Simulation summary

## TaNbN2 (Pmmn), at 2.5 GPa
PET-MAD-S 1.6 (machine-learned potential) results
volume: 10.6 Å³/atom

## ZnP2O6 (zinc metaphosphate) (Cc), uniaxial strain ∥ [010]: -1%
DFT-PBEsol results
lattice parameter a: 7.695 angstrom
b-axis length: 7.588 angstrom
lattice constant c: 16.48 angstrom
ρ_calc: 3.085 g/cc
average nearest-neighbor distance: 1.563 angstrom
min. P–1NN distance: 1.488 angstrom
measured: ZnP2O6 (Cc): a = 7.635, b = 7.608, c = 16.335 Å (single crystal, 293 K, single-crystal X-ray diffraction, on the paper's own axes); unstrained ZnP2O6 (amorphous): density 2.88 g/cm³ (melt-quenched glass)

## Ca4BaSi3 (P4/mmm)
SevenNet-l3i5 (machine-learned potential) results
lowest optical phonon frequency at Γ (imaginary shown as negative): 49.76 1/cm

## Ta2Si3C3Sn2 (R3m)
DFT (LDA) results
remark: doubtful: it includes the strain energy of another functional's geometry
ΔHf: 0.54 eV per atom

## Ga4InP4Sb (R3m), uniaxial strain ∥ [0001]: +0.5%
DFT-r2SCAN results
volume: 23.0 Å³/atom

## ScMg (Pm-3m), lattice parameters set to MgAg values
DFT-PBE results
density of states within about 0.2 eV of the Fermi energy: 1.144 states/eV per atom
Fermi velocity averaged over the Fermi surface: 3.132 10⁵ m/s

## SnInPt (P-4m2)
PET-OMat-S (machine-learned potential) results
speed of sound (shear waves, polycrystal): 1.557 km/s
Debye temperature (elastic): 184.2 K

## ZnSnMgO3 (Cm), under 8 GPa
PET-OMat-S (machine-learned potential) results
volume: 13.4 Å³/atom

## SnSi2 (I-4m2)
DFT (LDA) results
computed Eg (direct): 0.249 eV

## Ge2NF (Pmn21)
DFT-PBE results
computed band gap Eg: 0.63 eV

## cubic perovskite lead titanate, relaxed from Pmmm
GW (G0W0@PBE) results
computed Eg (direct): 2.838 eV

## ZrSiC2 (Pm)
PET-OMAD-S (machine-learned potential) results
lowest optical phonon frequency at Γ (imaginary shown as negative): 64.26 1/cm

## AlInYN3 (P-3m1), P-3m1 configuration, 0% heteroatomic pairs
PBE0 results
computed band gap Eg: 2.59 eV

## HfTiN2 (P-6m2)
PET-OMat-S (machine-learned potential) results
volume: 11.0 Å³/atom

## ReSSe (P-6m2)
DFT (LDA) results
density of states within about 0.2 eV of the Fermi energy: 0.863 states/eV per atom

## MgAlInO4 (R3m)
SevenNet-0 (machine-learned potential) results
bulk modulus: 153 GPa